First-principles data

Compound; Space group; Case; Method; Remark; Result; observed
Hg5Sn; R32; -; PBE; -; density of states within about 0.2 eV of the Fermi level 0.348 states/eV per atom; -
La2In; P6_3/mmc; (0001) plane strained biaxially by +1%; r2SCAN; -; "density of states within about 0.2 eV of the Fermi level 1.387 states/eV per atom; energy relative to the unstrained cell 1.915 meV/atom; mean in-plane stress, positive in tension 0.911 GPa"; -
Cr2WMoN4; Cm; under biaxial strain of +2.4% in the (100) plane, other dimensions fixed; RPBE; -; density of states within about 0.2 eV of the Fermi level 0.636 states/eV per atom; -
NbReTe4; P-6m2; -; PBE; -; density of states within about 0.2 eV of the Fermi level 0.811 states/eV per atom; -
CoV2RuO6; R3; (0001) plane strained biaxially by -1%; PBEsol; -; "density of states within about 0.2 eV of the Fermi level 0.509 states/eV per atom; spin polarisation near the Fermi level 96.96 %; largest spin moment on one atom 0.968 μB"; -
ZrTiVSi3; Amm2; +2.25% [001]/[010] shear strain; PBE; -; density of states within about 0.2 eV of the Fermi level 0.477 states/eV per atom; -
V2C; P-3m1; -; RPBE; -; "density of states within about 0.2 eV of the Fermi level 0.510 states/eV per atom; mean Fermi velocity 2.092 10⁵ m/s"; -
CaCuP; P6_3/mmc; -; rev-vdW-DF2; -; density of states within about 0.2 eV of the Fermi level 0.160 states/eV per atom; -
IrAuCd4Al2; R3m; -; PBE; -; density of states within about 0.2 eV of the Fermi level 0.360 states/eV per atom; -
PdNi3; Cmmm; -; PBEsol; -; "density of states within about 0.2 eV of the Fermi level 1.642 states/eV per atom; spin polarisation near the Fermi level -78.79 %; largest spin moment on one atom 0.727 μB"; -
Hf3WCN3; P4mm; -; rSCAN; doubtful; density of states within about 0.2 eV of the Fermi level 0.370 states/eV per atom; -
WReSe2Te2; P-6m2; -; LAK; -; density of states within about 0.2 eV of the Fermi level 0.482 states/eV per atom; -
double perovskite Ba2CoMoO6; -; (001) plane strained biaxially by +2%; PBEsol; -; "density of states within about 0.2 eV of the Fermi level 0.409 states/eV per atom; spin polarisation near the Fermi level -99.81 %; largest spin moment on one atom 2.533 μB; energy relative to the unstrained cell 4.925 meV/atom; mean in-plane stress, positive in tension 3.170 GPa"; unstrained Ba2CoMoO6 (Fm-3m): ordered moment = 2 μB (for Co, 4 K, neutron diffraction)
CuBiTe2; R-3m; at a pressure of 3 GPa; PBEsol; -; "density of states within about 0.2 eV of the Fermi level 0.355 states/eV per atom; mean Fermi velocity 7.622 10⁵ m/s"; -
FeNi; Pm-3m; -; PBE; -; "density of states within about 0.2 eV of the Fermi level 1.576 states/eV per atom; spin polarisation near the Fermi level -81.58 %; largest spin moment on one atom 2.790 μB"; Fe0.5Ni0.5 (alloy, Fm-3m): ordered moment = 2.6 μB (for Fe, neutron diffraction and magnetometry)
MnSn2 (manganese distannide); I4/mcm; -; PBE; -; "density of states within about 0.2 eV of the Fermi level 0.521 states/eV per atom; spin polarisation near the Fermi level -32.72 %; largest spin moment on one atom 2.267 μB"; ordered moment = 2.33 μB (for Mn, neutron diffraction)